First-principles data

Sb2Se3 [No. 62], +2.25% biaxial strain in the (100) plane / PBE+D3(BJ) / lattice constant a 11.45 Å / lattice constant b 4.079 Å / lattice constant c 11.57 Å / density 5.904 g/cm³ / mean distance to the nearest neighbour 2.686 Å / shortest distance from Sb to its first shell of neighbours 2.630 Å [measured: Sb2Se3 (orthorhombic, Pnma): a = 11.741, b = 3.962, c = 11.585 Å (40 K, Pnma setting, powder XRD, on the paper's own axes); unstrained Sb2Se3 (Pnma): density = 5.81 g/cm³ (300 K)]